We ran WC on zincblende BP and found that its mean electron mass is 0.30 electron masses. When it is measured, the electron mass is 0.67 m_e (zincblende, 300 K).
We ran PET-OMat-S (machine-learned potential) on Mg3 Te5 Zn2 in Cm and found that its volume is 32.5 Å³ per atom.
When MgPdPtGe2 in I-4m2 is calculated with DFT (PBEsol), the energy of formation is -0.41 eV per atom.
When Bi2 La2 S1 Sc4 in Cm is calculated with DFT (r2SCAN), the density of states within about 0.2 eV of the Fermi level is 0.940 states/eV per atom.
When Lu6 Se5 in C2/m is calculated with DFT (r2SCAN), the energy of formation is -1.60 eV per atom.
When Y5Ti3N8 in R-3m is calculated with hybrid DFT (HSE06), the density of states within about 0.4 eV of the Fermi level is 0.227 states/eV per atom.
When Al2 Hg1 Po4 in I4̄ (biaxial ε∥ = +1%, (001) plane) is calculated with HSE12s, the calculated band gap is 0.87 eV.
When Al1 Ga4 N1 P4 in P1 (biaxial ε∥ = -0.8%, (001) plane) is calculated with AK13, the mean electron mass is 0.41 electron masses.
When In1 Mg1 in C2/m is calculated with TPSS (remark: doubtful), the mean Fermi velocity is 10.98 10⁵ m/s.
When Ba4PbSeI2 in P2/m (-4.5% biaxial strain in the (001) plane, other dimensions held) is calculated with DFT (r2SCAN), the calculated band gap is 0.00 eV.
When Co6 Mg1 Ta1 in P4/mmm is calculated with DFT (r2SCAN), the volume is 12.1 Å³ per atom.
We ran HSE06+D3(BJ) on Re1 S8 Ti1 V2 in Pmm2 (Pmm2 atomic arrangement with 0% mixed pairs) and found that its net moment is 0.17 μB per atom.
We ran G0W0+BSE on SiO2 in P6222 (+1.2% uniaxial strain along [0001]) and found that its binding energy of the lowest direct exciton is 1.148 eV and its refractive index at 589 nm with excitons is 1.524. Experimentally, unstrained SiO2 (high (β) quartz, P6222) has a refractive index of 1.54 (at 589 nm, mean over directions, high-temperature form). Experimentally, unstrained SiO2 (α-quartz, P3121) has an exciton binding energy of 0.6 eV (single crystal, approximate, absorption edge minus first exciton peak).
We ran DFT (PBEsol) on Al5 Re2 Ta1 Ti1 in Cm and found that its density of states within about 0.2 eV of the Fermi level is 0.521 states/eV per atom.
We ran DFT (PBEsol) on Hg2 Mg2 S3 Se1 in R3m and found that its transverse speed of sound in a polycrystal is 1.758 km/s and its elastic Debye temperature is 202.1 K.
When Zn3SeTe2 in C222 (+1.5% biaxial strain in the (001) plane) is calculated with LDA (VWN), the calculated band gap is 0.00 eV.
When Bi1 Na1 O6 Ti2 in P4mm is calculated with AM05 (remark: doubtful: it relaxed to a cell whose proportions differ from the given one's by over 8%), the energy of formation is -2.56 eV per atom.
When P1 S2 Sc4 Se1 in Imma (Imma atomic arrangement with 46% mixed pairs) is calculated with DFT (r2SCAN), the density is 3.920 g/cm³, the mean distance to the nearest neighbour is 2.616 Å, the lattice constant a is 7.506 Å, the lattice constant b is 7.513 Å and the lattice constant c is 10.63 Å.
When O2 Pr2 Se1 in P3̄m1 (lattice fixed to that of Pr₂O₂S) is calculated with HSEsol, the largest spin moment on one atom is 1.878 μB.
When C₈H₁₂Cl₄N₄O₂V₂ in P1̄ (under an applied pressure of 1 GPa) is calculated with r2SCAN+D3(BJ), the lattice constant a is 6.465 Å, the lattice constant b is 7.464 Å, the lattice constant c is 8.487 Å, the density is 1.921 g/cm³, the mean distance to the nearest neighbour is 1.325 Å and the shortest distance from Cl to its first shell of neighbours is 2.337 Å. Measurements on C8H12Cl4N4O2V2 (P-1) find a = 7.024, b = 8.139, c = 8.712 Å (single crystal, 120 K, single-crystal X-ray diffraction, on the paper's own axes).
We ran AK13 on Cd1 Ge2 O5 in P1̄ (remark: doubtful) and found that its hole mass (harmonic mean over directions) is 5.442 m_e.
When Cr1 Hf2 N4 Zr1 in Pmmm is calculated with HSE12s (remark: without LO-TO splitting), the top optical phonon is 599 cm⁻¹.
We ran GFN1-xTB (tight binding) on GaAlB6N8 in Pmm2 (at 1 GPa) and found that its volume is 10.7 Å³ per atom.
When Sc3NiCu2Al3 in P-62m is calculated with TPSS (remark: doubtful: it includes the strain energy of another functional's geometry), the energy of formation is -0.51 eV per atom.